[r2SCAN+U] FeIn₂AlO₆ (P-6m2, No. 187): formation energy per atom = -2.22 eV atom⁻¹
[r2SCAN+rVV10] Cu₂AsF (P4₁22, No. 91): formation energy per atom = -0.32 eV atom⁻¹
[DFT-r2SCAN] Sc3GaO4 (R-3): formation energy per atom = -3.19 eV atom⁻¹
[DFT-r2SCAN] Ba₂Zn₃Se₅ (Cmc2₁, No. 36): formation energy per atom = -1.37 eV atom⁻¹
[DFT-r2SCAN] CuIn2WO4 (P-1): formation energy per atom = -1.51 eV atom⁻¹
[DFT-r2SCAN] TiFeGe (P-62m, No. 189): formation energy per atom = -0.50 eV atom⁻¹
[DFT-r2SCAN] LiSbN₂ (R-3m, No. 166): formation energy per atom = -0.06 eV atom⁻¹
[DFT-r2SCAN] Cu2ZnGe2 (P-3m1): formation energy per atom = 0.15 eV atom⁻¹
[DFT-PBEsol] NbMn₂ (P6₃/mmc, No. 194): formation energy per atom = -0.14 eV atom⁻¹; vs measured: formation enthalpy -45.04 kJ/mol (C14 Laves, MgZn2-type, 298 K, drop isoperibolic calorimetry in Ni bath)
[DFT-r2SCAN] Ga₆Se (Cmcm, No. 63): formation energy per atom = -0.14 eV atom⁻¹
[r2SCAN+rVV10] IrSe₂ (Pa-3, No. 205): formation energy per atom = -0.30 eV atom⁻¹
[r2SCAN+U] Cu₃Be₂O₅ (P4₂/mmc, No. 131): formation energy per atom = -1.68 eV atom⁻¹